First-principles data

hexagonal SrTe (strontium monotelluride) in P6₃/mmc, hexagonal, (101̄0)-oriented surface, film thickness 15.9 Å; GW (G₀W₀@r²SCAN); calculated band gap 3.48 eV; vs measured: bulk SrTe (Fm-3m): smallest direct gap 3.6 eV (optical spectroscopy)
Ca5PdAg4 in P4/mmm, (101) surface, 7.1 Å film; GGA-PBEsol; calculated band gap 0.00 eV
(100)-oriented tetragonal Pd₂Au₂Bi surface in P4/mbm, tetragonal, film thickness 10.8 Å; HSE; calculated band gap 0.00 eV
(100)-oriented tetragonal CdZn₂SSe₂ surface in I4̄m2, tetragonal, film thickness 4.0 Å; HISS; calculated band gap 3.39 eV
Mg4W3TeO16 in C2; RS-DDH; calculated band gap 5.36 eV
tetragonal BaPbCl₄ in P4/mmm, tetragonal; GGA-PBEsol; calculated band gap 3.06 eV
Cs2MgPbAs2 in P-4m2; HSE; calculated band gap 0.00 eV
CaMgSb₂, (100)-oriented slab, ~9 Å slab cut parallel to the {100} planes of the tetragonal parent structure; HSE; calculated band gap 0.37 eV
tetragonal Ni₃Sb in I4/mmm, tetragonal; HISS; calculated band gap 0.00 eV
(110)-oriented cubic LiScPdSn surface in F4̄3m, cubic, film thickness 11.4 Å; HISS+SOC; calculated band gap 0.00 eV
rhombohedral SrMgPd₂ in R3̄m, rhombohedral; BEEF-vdW; calculated band gap 0.00 eV
(101)-oriented tetragonal Nb₃Si₂ surface in P4/mbm, tetragonal, film thickness 10.8 Å; r²SCAN; calculated band gap 0.00 eV
Hf6CuAs2 in P-62m, (10-10) surface, 19.0 Å film; HSE; calculated band gap 0.00 eV
V2Cr2Al5 in Immm; GGA-PBEsol; calculated band gap 0.00 eV
Nb2Sn2Te5SSe2 in Cm; HSE03; calculated band gap 0.00 eV
triclinic SnGeSe₂Te₂ in P1, triclinic; HSE; calculated band gap 1.07 eV
(112̄0)-oriented hexagonal ordered LaAs₀.₅Sb₀.₅ surface in P6₃/mmc, hexagonal, film thickness 11.0 Å; r²SCAN (remark: doubtful: the gap is so narrow that the bands may be crossed or inverted); calculated band gap 0.03 eV
(010)-oriented orthorhombic InBiO₄ surface in Cmmm, orthorhombic, film thickness 10.6 Å; GGA-PBEsol (remark: doubtful: the gap is so narrow that the bands may be crossed or inverted); calculated band gap 0.09 eV
Hf3IrAl3Si2 in P-62m; HSE; calculated band gap 0.00 eV
monoclinic PbGe₄SeSTe₃ in Cm, monoclinic; HSE; calculated band gap 0.76 eV
CaAu₂In₂, (100)-oriented slab, thickness: approx. 9 Å, indexing: ordered cell, substitution: Sn for outermost In; HSE; calculated band gap 0.00 eV
(101)-oriented tetragonal Zr₄CoPd surface in P4/mcc, tetragonal, film thickness 6.2 Å; GGA-PBEsol; calculated band gap 0.00 eV
(110)-oriented tetragonal Pt₂Ni₃Al₅ surface in P4/mmm, tetragonal, film thickness 4.2 Å; HSE; calculated band gap 0.00 eV
Pb2CdS3 in Immm, (001) surface, 6.1 Å film; r²SCAN (remark: doubtful: the gap is so narrow that the bands may be crossed or inverted); calculated band gap 0.03 eV
cubic PtS₂ (platinum disulphide) in Fd3̄m, cubic, (001)-oriented surface, film thickness 7.5 Å; r²SCAN; calculated band gap 0.00 eV; vs measured: bulk PtS2 (P-3m1): band gap 0.95 eV
(110)-oriented tetragonal V₄Mo₅ surface in I4/mmm, tetragonal, film thickness 6.5 Å; r²SCAN+SOC; calculated band gap 0.00 eV
(110)-oriented cubic Ti₂MoAu surface in Fm3̄m, cubic, film thickness 4.5 Å; HSE; calculated band gap 0.00 eV
(112̄0)-oriented WC-type ruthenium monoboride surface, film thickness 5.7 Å; optPBE-vdW; calculated band gap 0.00 eV
PuSb in Fm-3m; HSEsol; calculated band gap 0.00 eV
D03 Fe₃Co; HSE; calculated band gap 0.00 eV
trigonal HfMo₂S₆ in P3̄1m, trigonal; HSE06+D3(BJ); calculated band gap 0.00 eV
(010)-oriented orthorhombic TaW₃Mo₄ surface in Immm, orthorhombic, film thickness 4.5 Å; HISS; calculated band gap 0.00 eV